Computed values

Calculations on Hf2CoPd9 in P4/mmm, no. 123 with DFT (PBEsol) yield a volume of 14.9 Å³ per atom.
Calculations on InGaNAs in Cm, no. 8 with PET-OMat-S (machine-learned potential) yield a bulk modulus of 80 GPa.
Calculations on CoCuAl2 in I4/mmm with revTPSS yield an electronic DOS in a window of about ±0.2 eV centered on the Fermi energy of 0.487 states/eV per atom.
With DD-PBE0, we obtain for CaSnSeO6 in P312, no. 149 a theoretical VBM–CBM gap of 5.13 eV.
With rev-vdW-DF2, we obtain for Se2S in P21 a volume of 25.7 Å³ per atom.
Calculations on Fe4SnC2Se in P-6m2, no. 187 (with the lattice vectors of V4SnC2Se) with WC yield a total magnetic moment per atom of 0.70 μB/atom.
With DFT (PBEsol), we obtain for Ba3PbO4 in Cmmm, no. 65 a directional harmonic mean hole mass ⟨1/m_h*⟩⁻¹ of 0.677 mₑ, a Hill-averaged shear modulus G_H of 38.10 GPa, an E_Hill of 99.13 GPa, a polycrystalline Poisson's ratio ν (Hill average) of 0.301 and a longitudinal wave velocity of the polycrystalline aggregate of 4.320 km/s.
Calculations on YCoIn5 in P4/mmm (+2.4% uniaxial strain along [001], other dimensions held) with SCAN yield an electronic DOS in a window of about ±0.2 eV centered on the Fermi energy of 0.346 states/eV per atom.
Calculations on cadmium hexafluorozirconate (CdZrF6) in Cmme, no. 67 with DFT (PBEsol) yield a heat of formation of -3.14 eV per atom.
With rev-vdW-DF2, we obtain for Zr3SSe2Te3 in P3m1 an electronic DOS in a window of about ±0.2 eV centered on the Fermi energy of 0.267 states/eV per atom.
Calculations on cubic calcium ruthenium trioxide with DFT (PBEsol) (remark: doubtful) yield a volume of 11.5 Å³ per atom. Experimentally, CaRuO3 (Pnma) has a volume of 11.29 Å³/atom (diffraction).
With r2SCAN+rVV10, we obtain for Ru2GeSi in P21, no. 4 a theoretical E_g (direct) of 0.332 eV. Experiment gives RuSi0.5Ge0.5 (alloy, P213) a band gap of 0.2 eV (electrical transport).
Calculations on Fe2Pt5Zn in I4/mmm (spins alternating (001) planes) with DFT (r2SCAN) yield a total magnetic moment per atom of 0.00 μB/atom.
Calculations on Ca2TiBiSe6 in R-3, no. 148 with PET-OMat-S (machine-learned potential) (remark: without LO-TO splitting) yield an ω_max(Γ) of 207 cm^-1.
With PBEsol0, we obtain for Cd3Hg2ZnTe6 in Cm (+3% biaxial strain in the (001) plane) a theoretical E_g (direct) of 1.132 eV.
Calculations on HfTiV2Pd12 in I4/mmm, no. 139 with DFT (PBEsol) (remark: doubtful: the average over energy may be far from the value at the Fermi level itself, and can even change the other way) yield a spin polarization near E_F of 70.75 %.
With DFT (PBEsol), we obtain for Y5Mo2O12 in C2/m (+3% uniaxial strain along [100], other dimensions held) a total magnetic moment per atom of 0.05 μB/atom.
Calculations on NpGa3 in P4/mmm, no. 123 (uniaxial strain ∥ [110]: +2.25%) with HSEsol (remark: not the ground state) yield a total magnetic moment per atom of 0.00 μB/atom.
With N12, we obtain for Ni5CuIn4 in P4/mmm a volume of 14.2 Å³ per atom.
With DFT (r2SCAN), we obtain for KNaSr2Cl6 in R3, no. 146 (-2.4% (10-10) biaxial strain, out-of-plane dimension fixed) (remark: doubtful) a directional harmonic mean hole mass ⟨1/m_h*⟩⁻¹ of 1.573 mₑ.
With MACE-MPA-0 (machine-learned potential), we obtain for VWHf2C4 in R-3m, no. 166 a Hill-averaged shear modulus G_H of 183.6 GPa, an E_Hill of 461.4 GPa, an elastic stiffness constant C11 of 549.8 GPa, an elastic stiffness constant C12 of 184.2 GPa, an elastic stiffness constant C13 of 214.6 GPa and an elastic stiffness constant C33 of 518.6 GPa.
Calculations on Ta3CoBi in P21/m, no. 11 with SG4 yield an electronic DOS in a window of about ±0.2 eV centered on the Fermi energy of 0.674 states/eV per atom.
With DFT (r2SCAN), we obtain for Sn4Ge4SeSTe6 in P-1 (+2.4% biaxial strain in the (001) plane) a volume of 29.1 Å³ per atom.
Calculations on kesterite-type Cu2ZnGeTe4 (under 4.5 GPa) with DFT (r2SCAN) yield a volume of 25.3 Å³ per atom.
With rVV10, we obtain for GeSi8C in R3m, no. 160 (remark: doubtful: it includes the strain energy of another functional's geometry) a heat of formation of 0.21 eV per atom.
Calculations on GeSi5 in P-3m1, no. 164 (uniaxial [0001] strain of +2%, laterally clamped) with DFT (r2SCAN) yield a ⟨d_NN⟩ of 2.382 Å, a min. Si–1NN distance of 2.375 Å and a first-shell Si bond distance (max.) of 2.430 Å.
Calculations on CoNiPt2 in P-6m2, no. 187 with DFT (PBEsol) yield a Debye temperature Θ_D from the average sound velocity of 343.0 K.
With DFT (PBEsol), we obtain for TaWAl6 in C2/m, no. 12 a volume of 15.3 Å³ per atom.
Calculations on Zn6S3Se2Te in R3m with MS0 yield a theoretical E_g (direct) of 0.636 eV.
With GW (G₀W₀@r2SCAN), we obtain for ZrTeSe4 in C2/m, no. 12 (-3% isotropic strain within the (100) plane) a theoretical E_g (direct) of 0.959 eV.
Calculations on Nb2WRe5 in Imm2 with DFT-LDA yield an electronic DOS in a window of about ±0.2 eV centered on the Fermi energy of 0.854 states/eV per atom.
With rVV10, we obtain for NbRe2Se2Te4 in P3m1, no. 156 a total magnetic moment per atom of 0.12 μB/atom.